| crystal | space group | system | observed | functional | remark | result |
|---|---|---|---|---|---|---|
| NpSb2 | P4/nmm | - | NpSb2 (LaSb2 type, Cmce): ordered moment 1.9 μB (for Np) | LDA | not the ground state | density of states within about 0.2 eV of the Fermi level 3.167 states/eV per atom; spin polarisation near the Fermi level 84.36 %; largest spin moment on one atom 3.169 μB |
| Ru7Co | Fm-3m | - | - | HSE03 | doubtful | elastic Debye temperature 598.4 K |
| Cd₄La₃Zn₂ | C2/m, No. 12 | - | - | PBEsol | - | formation energy -0.34 eV per atom |
| Ag2Zn3Al3 | R32 | - | - | r²SCAN+SOC | - | formation energy 0.01 eV per atom |
| SiBr4 | I-43m | - | - | TASK | - | mean electron effective mass 1.97 electron masses |
| MoReSe₅TeV | Cm, No. 8 | +3.6% [010]/[100] shear strain | - | r²SCAN+D3(BJ) | - | energy relative to the unstrained cell 2.372 meV/atom; shear stress 0.995 GPa |
| MgHg3S2Se2 | R3m | - | - | mBJ | - | calculated band gap 0.64 eV |
| C₁₁H₁₇NO₃ | P1, No. 1 | under 2 GPa pressure | C11H17NO3 (P1) at ambient pressure: volume 8.79 Å³/atom (150 K, diffraction) | PET-MAD-S 1.6+D3(BJ) (machine-learned potential) | - | volume 7.4 Å³ per atom |
| HfCuSiAs | P4/nmm | +0.75% shear strain between [001] and [100] | - | PBEsol | - | calculated band gap 0.00 eV |
| Al₃Ir₂Pt | Cmmm, No. 65 | - | - | PBEsol | - | shear modulus (Hill average) 115.0 GPa; Young's modulus (Hill average) 296.1 GPa; Poisson's ratio (Hill average) 0.287; longitudinal speed of sound in a polycrystal 5.374 km/s; transverse speed of sound in a polycrystal 2.937 km/s; elastic Debye temperature 407.5 K |
| AgF₆NiRb₂ | Fm3̄m, No. 225 | - | - | r²SCAN | - | volume 14.9 Å³ per atom |
| Ag₃AuLa₂ | Pmm2, No. 25 | - | - | PBEsol | - | calculated band gap 0.00 eV |